Computed values

According to r2SCAN, the thallium magnesium cadmium telluride Tl$_2$Mg$_{11}$Cd$_4$Te$_{16}$ (#8) has a volume of 34.4 Å³ per atom.

At the HSE06 level, Ca$_{10}$(AsO$_4$)$_6$(O$_2$) (#147) shows a volume of 13.6 Å³ per atom.

At the r2SCAN level, ordered InTe$_{0.5}$Se$_{0.5}$ (#160) shows a volume of 34.1 Å³ per atom.

According to r2SCAN, Cs$_2$Li$_2$WAs$_2$Se$_2$ (#13) has a volume of 30.9 Å³ per atom.

According to r2SCAN+rVV10, Hf$_6$Ga$_3$Ge$_6$SiTe$_2$ (#44) has a volume of 18.9 Å³ per atom.

According to PBEsol, CrSi (P4/nmm) has a volume of 11.5 Å³ per atom. As measured, CrSi (P213) has a volume of 12.33 Å³/atom (diffraction).

According to r2SCAN, the cerium boride CeB (#63) (treated as non-magnetic) has a volume of 19.3 Å³ per atom.

According to r2SCAN, Sc$_9$Pt$_{10}$ intermetallic (#83) has a volume of 17.9 Å³ per atom.